Benchmark for BaZnSnS4 (Fdd2)

Volume: calculated: r²SCAN 27.12 Å³/atom; r2SCAN+rVV10 26.5 Å³/atom | lab: 26.78 Å³/atom (diffraction)
Density: calculated: r2SCAN+rVV10 4.03 g/cm³; r²SCAN 3.93 g/cm³ | lab: 3.99 g/cm³ (calculated from lattice parameters); 4.019 g/cm³ (orthorhombic, calculated from X-ray cell); 3.84 g/cm³ (orthorhombic, directly measured, not X-ray)
Band gap: calculated: r²SCAN 2.78 eV; HSE 3.42 eV; r2SCAN+rVV10 2.75 eV | lab: 3.25 eV (orthorhombic)